Simulation summary

With hybrid DFT (HSE06), we obtain for CrFe₄Rh in F4̄3m a density of states within about 0.4 eV of the Fermi level of 0.527 states/eV per atom, a spin polarisation near the Fermi level of -28.02 % and a largest spin moment on one atom of 3.600 μB.
Calculations on V_Pd⁰ in Mg₄Pd₃ in R3̄ (28-atom cell) with hybrid DFT (HSE06) (remark: doubtful) yield a density of states within about 0.4 eV of the Fermi level of 0.329 states/eV per atom.
Calculations on Sr₂In₃GaO₈ in R3̄m with DFT (PBEsol) yield a bulk modulus of 127 GPa.
Calculations on ordered Ba₀.₅Sr₁.₅Si₃ in Amm2 with hybrid DFT (HSE06) (remark: doubtful: it includes the strain energy of another functional's geometry) yield a formation energy of -0.4 eV/atom.
Calculations on Zr₃TiTa₆Si₈ in P1 with HSE12s yield a density of states within about 0.4 eV of the Fermi level of 0.292 states/eV per atom and an energy of mixing from Ti2Ta3Si4 and Zr2Ta3Si4 in the P21/c structure of 2.927 meV/atom.
In the lab, undoped Zn3V2O8 (Cmce) shows a band gap of 2.96 eV (powder, UV-vis absorption edge with integrating sphere). Calculations on Hf_V in zinc orthovanadate in Cmce (1 in 4) with DFT (r2SCAN) (remark: doubtful: the moment doesn't fit the electron count, so bands are partly filled on this k-mesh) yield a calculated widest gap near the Fermi level of 2.989 eV and a calculated gap between filled and empty levels of 0.000 eV.
With DFT (PBEsol), we obtain for the (110) surface of Cs3IrH6 in Fm-3m (6.3 Å film) a surface energy of 0.2 J/m2.
Calculations on ZrVSi₂O₇ in C2 with DFT (PBEsol) yield a calculated widest gap near the Fermi level of 0.544 eV and a calculated gap between filled and empty levels of 0.544 eV.
With hybrid DFT (HSE06), we obtain for a (010)-oriented surface of AgBi₂O₃F in P2₁/m (5.3 Å film) a surface energy of 0.4 J/m2.
Calculations on Zn11CdS2Se10 in P1 (middle pair) with r²SCAN+SOC (remark: doubtful: it includes the strain energy of another functional's geometry) yield an interaction energy of the pair (negative for attraction) of -0.108 eV.
With hybrid DFT (HSE06), we obtain for CsRbH₂BrCl₃ in C2 a density of 2.741 g/cm³, a mean distance to the nearest neighbour of 2.060 Å, a lattice constant a of 8.915 Å, a lattice constant b of 10.48 Å, a lattice constant c of 6.873 Å and a β of the conventional cell of 129.9 °.
With DFT-LDA, we obtain for V_N⁰ (site 1 of 3) in In₂GaN₃ in P4̄m2 (48-atom cell, from the pure elements) (remark: doubtful: it includes the strain energy of another functional's geometry) a formation energy of 2.5 eV.